First-principles data

Q: What does DFT-PBE give for lonsdaleite (C) [P63/mmc] (+0.8% biaxial strain in the (0001) plane)?
A: The unit-cell parameter a is 2.533 angstrom, the c-axis length is 4.181 angstrom, the ρ is 3.434 g/cm³, the nearest-neighbor distance averaged over all atoms is 1.554 angstrom, the shortest bond length from C to its first coordination sphere is 1.554 angstrom and the largest C–ligand distance in the first coordination shell is 1.567 angstrom.
Experimentally, unstrained C (P63/mmc) has a = 2.52, c = 4.12 Å (diffraction). Experimentally, unstrained C (pyrolytic graphite, P63/mmc) has a density of 2.2 g/cm³ (298 K).

Task: estimate the DFT (LDA) result for SnZnTe$_{2}$ [R-3m, rhombohedral] (under 3 GPa pressure).
Answer: cell volume per atom 25 Å^3/atom

Task: estimate the BLYP result for ZrTaTi$_{2}$Si$_{4}$ [Pmmm, orthorhombic] (remark: doubtful: it includes the strain energy of another functional's geometry).
Answer: heat of formation -0.2 eV atom⁻¹

Task: estimate the DFT-r2SCAN result for Hf$_{3}$Nb$_{3}$C$_{2}$N$_{4}$ [C2/m, monoclinic] (ordered C2/m structure with 33% unlike-atom pairs).
Answer: ρ 10.89 g/cm³, nearest-neighbor distance averaged over all atoms 2.224 angstrom, unit-cell parameter a 16.50 angstrom, lattice parameter b 3.179 angstrom, c-axis length 5.512 angstrom and β (conventional cell) 109.4 degrees

Q: What does DFT-PBE give for NaZnCO$_{3}$F [P-6m2, hexagonal] (under 6 GPa pressure)?
A: The cell volume per atom is 11 Å^3/atom.

Q: What does DFT-PBEsol give for a sheet of WMo2S4TeSe (+1.5% biaxial strain in its plane) (remark: doubtful)?
A: The VBM depth below vacuum is 5.3 eV.

Task: estimate the PET-OMat-S (machine-learned potential) result for Ni2MnIn [Fm-3m] (-0.8% biaxial strain in the (001) plane).
Answer: elastic strain energy -0.105 meV/atom and average in-plane normal stress (+ tensile, − compressive) 0.142 GPa

Q: What does HSE06@PBE give for Ca2LaO6Ru [R-3, no. 148] (in the unit cell of Sr2LaRuO6)?
A: The max. atomic spin moment m$_{s}$ is 2.017 Bohr magnetons.

Q: What does PBE+U give for Sr3Mo2CoO9 [Cmcm]?
A: The net magnetization is 0.0 μ_B/atom.

Task: estimate the DFT-PBE result for B2 CaCd [Pm-3m, cubic].
Answer: N(E) within ~0.2 eV of E$_{F}$ 0.672 states/eV per atom and mean carrier speed at the Fermi energy 6.969 10⁵ m/s

Task: estimate the r²SCAN+rVV10 result for ordered PbZr$_{0.5}$Ti$_{0.5}$O$_{3}$ [P4mm, tetragonal] (+2.4% equibiaxial strain in (001), other strain components zero) (remark: without LO-TO splitting).
Answer: highest Γ-point phonon frequency 802 1/cm

Q: What does DFT-PBEsol give for SnGe$_{2}$O$_{6}$ [C2/c, monoclinic] (ε$_{biax}$ = -0.5% in the (001) plane)?
A: The unit-cell parameter a is 9.996 angstrom, the lattice parameter b is 8.993 angstrom, the c-axis length is 5.627 angstrom, the ρ is 5.010 g/cm³, the nearest-neighbor distance averaged over all atoms is 1.778 angstrom and the shortest bond length from Sn to its first coordination sphere is 1.988 angstrom.

Q: What does PBE+D3(BJ) give for W$_{2}$MoReTe$_{8}$ [Pm, monoclinic] (ε$_{biax}$ = -1.6% in the (001) plane)?
A: The largest W–ligand distance in the first coordination shell is 2.845 angstrom and the ε$_{zz}$ (z normal to the (001) plane) is 2.140 %.

Q: What does DFT-PBEsol give for NaNbF$_{3}$ [Pm-3m, cubic] (under 12 GPa pressure)?
A: The N(E) within ~0.2 eV of E$_{F}$ is 0.955 states/eV per atom.

Q: What does DFT-PBE give for Ba$_{2}$SrTi$_{3}$O$_{9}$ [Pmm2, orthorhombic] (-1.2% [001] uniaxial strain)?
A: The elastic strain energy is 0.462 meV/atom and the uniaxial stress σ (positive in tension) is -0.770 GPa.

Q: What does DFT-PBE give for Au$_{3}$Ag$_{3}$Sb$_{2}$ [Pmm2, orthorhombic]?
A: The N(E) within ~0.2 eV of E$_{F}$ is 0.342 states/eV per atom.